When the (110) surface plane of Cd1 Mn2 Si1 in P4/mmm (thickness t = 3.9 Å) is calculated with RPBE (remark: doubtful: it includes the strain energy of another functional's geometry), the surface energy σ is 1.01 J/m2.
When the neutral point defect v_Al in Al1 Si2 Y2 in C2/m (supercell size: 35 atoms, reference: pure elements) is calculated with DFT-r2SCAN, the energy of formation is 2.03 eV.
We ran HSE06@PBE on a 2D form of ordered HfS0.75Se1.25 in Cm (2-layer slab) and found that its theoretical min. direct gap is 1.405 eV.
When CaSiGe in P3m1 is calculated with DFT-PBEsol (remark: doubtful: it includes the strain energy of another functional's geometry), the mixing energy relative to CaGe2 and CaSi2 in the P-3m1 structure is 15.08 meV per atom.
When a 2D form of Nb1 S1 Se4 Te3 W3 is calculated with DFT-PBEsol, the N(E) within ~0.4 eV of E_F is 0.514 states/eV per atom and the mixing energy relative to isostructural NbW3S4Se4 and NbW3Te4Se4 sheets is 5.312 meV per atom.
We ran PET-OMAD-S (machine-learned potential) on ordered ZnSe0.375S0.125Te0.5 in I-4m2 and found that its shear modulus (VRH average) is 25.83 GPa, its Young's modulus (Voigt–Reuss–Hill average) is 67.18 GPa, its maximum zone-centre vibrational frequency of the computational cell is 262.2 cm⁻¹, its mixing energy relative to Zn2SeTe and Zn2STe in the P-4m2 structure is 1.455 meV per atom, its polycrystalline Poisson's ratio ν (Hill average) is 0.300 and its longitudinal wave velocity of the polycrystalline aggregate is 4.066 km/s.
When the (100) surface plane of Al2 Nb1 Ni1 in I-4m2 (thickness t = 7.6 Å) is calculated with DFT (LDA), the N(E) within ~0.2 eV of E_F is 0.905 states/eV per atom.
We ran DFT-PBE on the (100) surface plane of Mg1 O3 Si1 in C2/m (thickness t = 20.7 Å) (remark: doubtful: it includes the strain energy of another functional's geometry) and found that its surface energy σ is 0.84 J/m2.
When the (110) surface plane of cubic CsO4Cl (thickness t = 11.4 Å) is calculated with PBE+D3 (remark: doubtful: the cells may differ in a second way, such as a distortion that only some of them made, so their differences needn't come from the stated change), the ionisation energy is 6.73 eV.
We ran DFT-PBE on the point defect Ag_Cd in ordered Cd0.5Mg0.5S0.5Se0.5 in P3m1 (substituted fraction x = 1/9) (remark: doubtful) and found that its net spin magnetization integrated over the cell is 0.293 Bohr magnetons and its largest local spin magnetic moment μ_spin is 0.052 Bohr magnetons.
When Al2 B1 In2 P5 in Cm is calculated with DFT-r2SCAN (remark: doubtful: the cell and its end members may not have kept one structure), the mixing energy relative to In4BP5 and Al4BP5 in the Cm structure is 7.128 meV per atom.
We ran DFT-PBE on a 2D form of ordered InI0.625Cl0.375 (remark: doubtful) and found that its ionisation energy is 4.63 eV.
When 1T-TiSSe is calculated with DFT (LDA), the electronic density of states at the Fermi level N(E_F) is 0.254 states/eV per atom and the avg. Fermi velocity v_F is 3.628 10⁵ m/s.
When the (010) surface of WMoO5 in Amm2 (9.3 Å film) is calculated with DFT-PBEsol, the surface energy σ is 0.86 J/m2.
When Al1 N1 (P63mc) is measured, the band gap is 5.9 eV (hexagonal, 293 K). When Al1 N1 is calculated with HSE06@PBE, the theoretical min. direct gap is 5.535 eV.
We ran DFT-PBEsol on the (100) surface of WMoSi4 in Cmmm (4.6 Å film) and found that its theoretical E_gap is 0.00 eV.
In the lab, SrAl4 (body-centred tetragonal, I4/mmm) shows a work function of 3.05 eV (film, (001) face, UPS secondary electron cutoff). When the (100) surface of SrAl4 in I4/mmm (11.0 Å film) is calculated with r²SCAN+D4, the work function is 3.69 eV.
When the (10-10) surface plane of C2 Si1 Zr1 in P63mc (thickness t = 8.5 Å) is calculated with DFT-r2SCAN, the ionisation energy is 2.98 eV.
We ran DFT-PBE on Li2 Pt1 Sb1 in F-43m and found that its N(E) within ~0.2 eV of E_F is 0.313 states/eV per atom and its avg. Fermi velocity v_F is 8.119 10⁵ m/s.
When the (100) surface plane of Al1 Nb1 O4 in P21 (thickness t = 9.7 Å) is calculated with DFT-PBEsol, the average nearest-neighbor distance ⟨d_NN⟩ is 1.864 Å, the vertical distance between the film's topmost and bottommost nuclei is 9.244 Å and the shortest nearest-neighbor distance is 1.786 Å.
In the lab, bulk SiO2 (quartz, P3121) shows a band gap of 9.0 eV (approximate). When the (0001) surface plane of α-quartz SiO2 in P3121 (thickness t = 9.2 Å) is calculated with PBE0@PBE, the theoretical E_gap is 6.27 eV.
We ran SevenNet-l3i5 (machine-learned potential) on the (001) surface plane of alpha-MoSi2 in I4/mmm (thickness t = 7.8 Å) and found that its surface energy σ is 1.66 J/m2.
When the (110) surface plane of Te8 W1 Zr1 in P422 (thickness t = 18.3 Å) is calculated with DFT-PBEsol, the N(E) within ~0.2 eV of E_F is 0.325 states/eV per atom.
When a sheet of MnPtSe2S2 is calculated with DFT-PBE, the magnetic moment is 0.50 μ_B/atom.
When As1 Mg6 Sn1 in Amm2 is calculated with DFT-PBEsol, the N(E) within ~0.4 eV of E_F is 0.369 states/eV per atom.
We ran SevenNet-0 (machine-learned potential) on a neutral Ti-on-Hf antisite in HfTi2 in P-3m1 (24-atom cell, Ti-rich) and found that its energy of formation is 0.11 eV.
In the lab, CrAs (Pnma) shows an ordered moment of 1.7 μB (orthorhombic MnP-type, powder, for Cr, neutron diffraction). We ran DFT-PBEsol on CrAs in Pnma and found that its N(E) within ~0.4 eV of E_F is 0.600 states/eV per atom, its spin polarisation of the electronic states near the Fermi level is 8.02 % and its largest local spin magnetic moment μ_spin is 2.355 Bohr magnetons.
When Au3 Na4 Pb4 Pd1 in C222 is calculated with PET-OMat-S (machine-learned potential), the shear modulus (VRH average) is 11.50 GPa, the Young's modulus (Voigt–Reuss–Hill average) is 31.60 GPa, the maximum zone-centre vibrational frequency of the computational cell is 164.6 cm⁻¹ and the mixing energy relative to NaAuPb and NaPdPb in the Fmmm structure is -3.105 meV per atom.
When the neutral point defect v_Se in a sheet of Hf3 S4 Se2 (27 atoms per supercell) is calculated with DFT-HSE06, the theoretical maximum bandgap in the neighbourhood of the Fermi energy is 1.876 eV and the theoretical energy separation between the highest filled and lowest empty states is 0.159 eV.
We ran DFT-PBEsol on the neutral point defect v_Mo (site 2 of 2) in Mo1 N2 Ti1 in P3m1 (supercell size: 32 atoms, reference: pure elements) and found that its energy of formation is 1.54 eV.
Measurements on Ga1 Se1 (P63/mmc) find a volume of 24.24 Å³/atom (diffraction). When Ga1 Se1 in I4/mcm is calculated with DFT-PBEsol, the mean atomic volume is 22.2 Å3/atom.
We ran revPBE+D3(BJ) on the (11-20) surface plane of ordered InP0.5Sb0.5 in R3m (thickness t = 6.7 Å) and found that its EA is 4.27 eV.